Computed values

According to SCAN, AlN [Fm-3m] has a calculated lowest direct bandgap of 6.370 eV. Experiment gives AlN (F-43m) a smallest direct gap of 5.93 eV (film, spectroscopic ellipsometry).
According to HSE06@PBE, RbO(100) surface [Immm] (6.2 Å film) has a calculated lowest direct bandgap of 2.255 eV.
According to HSE06, β-HgS(110) surface (10.4 Å film) has a calculated lowest direct bandgap of 1.370 eV. When HgS (F-43m) is measured, the optical gap is 0.54 eV (film, absorption edge from transmission and reflection).
At the HSE06@PBE level, AlGa2P3(11-20) surface [P3m1] (5.7 Å film) shows a calculated lowest direct bandgap of 1.321 eV.
According to HSE06, a nanosheet of GeTiO3 [R-3] (1 layer) has a calculated lowest direct bandgap of 3.123 eV.
According to HSE06@PBE, SnGeO4(110) surface [I4_1md] (4.7 Å film) has a calculated lowest direct bandgap of 3.572 eV.
At the PBE level, the (010) surface of Pb3Se2Te [C2/m] (13.4 Å film) shows a calculated lowest direct bandgap of 0.759 eV.
According to PBE+D3, K2RbCl3 [I4/mmm] has a calculated lowest direct bandgap of 5.136 eV.
According to HSE06@PBE, α-cristobalite SiO2 has a calculated lowest direct bandgap of 7.432 eV. As measured, SiO2 (P42/mnm) has an optical gap of 8.75 eV (single crystal, 290 K, optical absorption threshold).
At the HSE06@PBE level, ZnCd2S2Se(100) surface [Imm2] (4.1 Å film) shows a calculated lowest direct bandgap of 3.162 eV.
According to PBE0@PBE, a nanosheet of In2Sb2S3Te3 [Cm] (1 layer) has a calculated lowest direct bandgap of 1.306 eV.
According to HSE06@PBE, the (110) surface of zinc-blende InP [F-43m] (6.3 Å film) has a calculated lowest direct bandgap of 1.783 eV. In the lab, bulk InP (sphalerite, F-43m) shows a band gap of 1.35 eV (at Γ).
At the HSE06@PBE level, a (110) film of InSb (about 12 Å thick, with Bi for the outermost Sb) shows a calculated lowest direct bandgap of 0.961 eV.
According to PBE0@PBE, K2S3(100) surface [Cmc2_1] (14.3 Å film) has a calculated lowest direct bandgap of 3.163 eV.
At the HSE06@PBE level, NbGaC2 [P6_3mc] shows a calculated lowest direct bandgap of 1.762 eV.
According to HSE06, CsNC(010) surface [Amm2] (11.5 Å film) has a calculated lowest direct bandgap of 6.335 eV.
At the HSE06 level, Sn2SSe(100) surface [Pmn2_1] (8.2 Å film) shows a calculated lowest direct bandgap of 1.594 eV.
At the HSE06@PBE level, rutile GeO2(110) surface [P4_2/mnm] (6.3 Å film) shows a calculated lowest direct bandgap of 3.356 eV. Experimentally, bulk GeO2 (rutile, P42/mnm) has a band gap of 4.6 eV.
At the LDA level, ZnBaAsF(100) surface [P4/nmm] (8.4 Å film) shows a calculated lowest direct bandgap of 0.925 eV.
At the LDA level, perovskite MgGeO3(001) surface [Pnma] (7.4 Å film) shows a calculated lowest direct bandgap of 1.671 eV. Measurements on bulk MgGeO3 (Pbca) find an optical gap of 5.68 eV (polycrystal, 295 K, diffuse reflectance).
At the HSE06@PBE level, AlGaIn2As4(010) surface [Cm] (10.4 Å film) shows a calculated lowest direct bandgap of 1.570 eV.
According to optB88-vdW, GaAlAs2(010) surface [Cm] (17.9 Å film) has a calculated lowest direct bandgap of 1.521 eV.
At the r2SCAN level, a nanosheet of Sn2SSe3 [P2_1/m] (2 layers) shows a calculated lowest direct bandgap of 1.200 eV.
At the revPBE level, PdPtRb4C4(11-20) surface [P-3m1] (10.7 Å film) shows a calculated lowest direct bandgap of 1.225 eV.
According to r²SCAN+rVV10, a nanosheet of ZrHfP2Cl2 [Pm] (2 layers) has a calculated lowest direct bandgap of 1.368 eV.
According to rev-vdW-DF2, InSc2N3(10-10) surface [P-3m1] (8.4 Å film) has a calculated lowest direct bandgap of 0.229 eV.
At the HSE06 level, SnGeSeTe [Cm] (remark: doubtful: the gap is so narrow that the bands may be crossed or inverted) shows a calculated lowest direct bandgap of 0.298 eV.
According to rev-vdW-DF2, Ge4SSeTe2 [Pm] has a calculated lowest direct bandgap of 0.614 eV.
According to LAK, Hg2MgS3(11-20) surface [P3m1] (4.1 Å film) has a calculated lowest direct bandgap of 2.233 eV.
At the PBE0@PBE level, Sb2S2BrI [Pmn21] shows a calculated lowest direct bandgap of 3.149 eV.
According to LDA, monoclinic GaAlO3(100) surface (17.7 Å film) has a calculated lowest direct bandgap of 2.852 eV. Experiment gives GaAlO3 (alloy, R-3c) a band gap of 6.45 eV (film, XPS energy-loss onset).
According to r2SCAN, the (110) surface of MgO [Fm-3m] (14.9 Å film) has a calculated lowest direct bandgap of 2.747 eV. In experiments on bulk MgO (magnesia, Fm-3m), the band gap is 7.8 eV.